First-principles data

With HSE06, we obtain for tetragonal NiAu3 (P4/mmm, tetragonal) (remark: without LO-TO splitting) a top zone-centre optical mode of 209 1/cm.

Calculations on tetragonal BaMn2PAs (I4mm, tetragonal) with PBEsol (remark: without LO-TO splitting) yield a top zone-centre optical mode of 381 1/cm.

With HSE06, we obtain for trigonal NaAgPtCl6 (P312, trigonal) (remark: without LO-TO splitting) a top zone-centre optical mode of 343 1/cm.

Calculations on HfTa2CN2 (Immm) with PET-OMat-S (machine-learned potential) (remark: without LO-TO splitting) yield a top zone-centre optical mode of 711 1/cm.

With PBEsol, we obtain for tetragonal BeTe (beryllium telluride) (P4_2/mnm, tetragonal) (at a pressure of 2 GPa) (remark: without LO-TO splitting) a top zone-centre optical mode of 529 1/cm. In experiments on BeTe (F-43m), the highest zone-centre phonon is 461 cm⁻¹ (film, Raman scattering).

With PET-OMat-S (machine-learned potential), we obtain for NbCoPb (F-43m) (remark: without LO-TO splitting) a top zone-centre optical mode of 222 1/cm.

Calculations on trigonal Pb5SnSe6 (P-3m1, trigonal) with r2SCAN (remark: without LO-TO splitting) yield a top zone-centre optical mode of 153 1/cm.

With PBEsol, we obtain for tetragonal Li3PTe4 (I-42m, tetragonal) (remark: doubtful: it relaxed to a cell whose proportions differ from the given one's by over 8%; without LO-TO splitting) a top zone-centre optical mode of 399 1/cm.

Calculations on trigonal Hf2TaSe4Te2 (P3m1, trigonal) with r²SCAN+D3(BJ) (remark: without LO-TO splitting) yield a top zone-centre optical mode of 233 1/cm.

With HSE06, we obtain for tetragonal Ti3Mo2Pt (P4/mmm, tetragonal) (remark: without LO-TO splitting) a top zone-centre optical mode of 300 1/cm.

Calculations on L12 Pd3Ag with MACE-MPA-0 (machine-learned potential) (remark: without LO-TO splitting) yield a top zone-centre optical mode of 181 1/cm.

With PET-OMat-S (machine-learned potential), we obtain for tetragonal Rb2RuClBr5 (I4mm, tetragonal) (remark: without LO-TO splitting) a top zone-centre optical mode of 286 1/cm.